[HSE06] Hf6ZrSnO16 (Amm2, orthorhombic): calculated bandgap energy = 5.70 eV
[PBEsol] BaRhAgAs2 (I-4m2, tetragonal), (100) surface plane, 4.4 Å thick layer: work function Φ = 4.34 eV
[PBEsol] MnFe2Ni5 (Cmmm): formation enthalpy = -0.02 eV atom⁻¹
[PBE+D3] GeSiO4 (Pc, monoclinic), (010) surface plane, 10.2 Å thick layer: E_vac − E_CBM = 4.47 eV
[PBEsol] RuRh5 (C2/m, monoclinic), (100) surface plane, 5.7 Å thick layer: mean nearest-neighbor separation = 2.602 Å, geometric slab thickness excluding atomic radii = 3.594 Å, smallest interatomic separation = 2.599 Å
[rev-vdW-DF2] HfGeTe4 (Cmc21, orthorhombic): volume per atom = 30.1 Å³/atom [measured: volume 29.03 Å³/atom (290 K, diffraction)]
[PBEsol] zinc-blende gallium(III) phosphide (F-43m, cubic), neutral vacant P site (VP), 32-atom simulation cell (remark: doubtful): net magnetic moment of the simulation cell (spin only) = 0.331 μ_B, largest on-site spin moment = 0.016 μ_B
[PET-OMat-S+D3(BJ) (machine-learned potential)] HfSiC2 (R3m, rhombohedral), neutral Si on the Hf site (SiHf), vs. pure elements, 28 atoms/cell: defect formation energy = -0.13 eV
[r2SCAN] Rh2Co2NiPtAl6 (Imm2, orthorhombic): magnetic moment per atom = 0.21 Bohr magnetons per atom
[PBEsol] beta-tin Si (I41/amd), In substituting for Si, 3.12% In (remark: doubtful): DOS near EF (about ±0.4 eV) = 0.378 states/eV per atom
[r2SCAN] Y3SbAs2 (Immm): DOS near EF (about ±0.4 eV) = 0.108 states/eV per atom
[LDA] SnGeBi4Te8 (C2/m, monoclinic) (remark: doubtful: it includes the strain energy of another functional's geometry): formation enthalpy = -0.19 eV atom⁻¹